Calculated properties

PBEsol predicts that Hf<sub>4</sub>AgC<sub>2</sub>S in P-6m2, #187 has a compression modulus of 157 GPa.
PBEsol gives FeCo<sub>2</sub>Zn intermetallic in Fm-3m, #225 a compression modulus of 206 GPa.
PBEsol gives Zr2PdAuCu2In2 in P-4m2 a compression modulus of 142 GPa.
PET-MAD-S 1.6 (machine-learned potential) predicts that Hg5S2Se2Te in Imm2 has a compression modulus of 47 GPa.
MACE-MPA-0 (machine-learned potential) predicts that NbIrPb in F-43m has a compression modulus of 160 GPa.
HISS+SOC predicts that Sr<sub>3</sub>Be<sub>3</sub>Sb<sub>2</sub>AsH<sub>3</sub> in R3, #146 has a compression modulus of 56 GPa.
PET-MAD-S 1.6 (machine-learned potential) predicts that Sr<sub>3</sub>STe<sub>2</sub> in I4/mmm, #139 has a compression modulus of 39 GPa.
PBEsol gives B1 TlCl a compression modulus of 23 GPa. Measurements on TlCl (Pm-3m) find a bulk modulus of 23.5 GPa.
rVV10 gives Al2S2Te in C2/m a compression modulus of 29 GPa.
PET-MAD-S 1.6 (machine-learned potential) predicts that hafnium titanium zirconium nitride (Hf<sub>2</sub>Ti<sub>3</sub>ZrN<sub>6</sub>) in P-3m1, #164 has a compression modulus of 231 GPa.
PBEsol gives rock-salt TiN in Fm-3m, #225 a compression modulus of 302 GPa. Measurements on TiN (Fm-3m) find a bulk modulus of 318 GPa (rock-salt).
PBEsol predicts that copper indium gallium oxide (Cu<sub>2</sub>InGaO<sub>4</sub>) in Pmma, #51 has a compression modulus of 149 GPa.
PBEsol predicts that magnesium zirconium titanium nitride (Mg<sub>2</sub>ZrTiN<sub>4</sub>) in P2/m, #10 has a compression modulus of 198 GPa.
PBEsol gives hafnium tantalum niobium carbide (Hf<sub>2</sub>TaNb<sub>3</sub>C<sub>4</sub>) in C2, #5 a compression modulus of 220 GPa.
PBEsol predicts that TiTaIn<sub>2</sub> intermetallic in P4/mmm, #123 has a compression modulus of 129 GPa.
PBEsol predicts that silver indium telluride (AgInTe<sub>2</sub>) in P-4m2, #115 has a compression modulus of 45 GPa. In experiments on AgInTe2 (I-42d), the bulk modulus is 34.01 GPa (powder).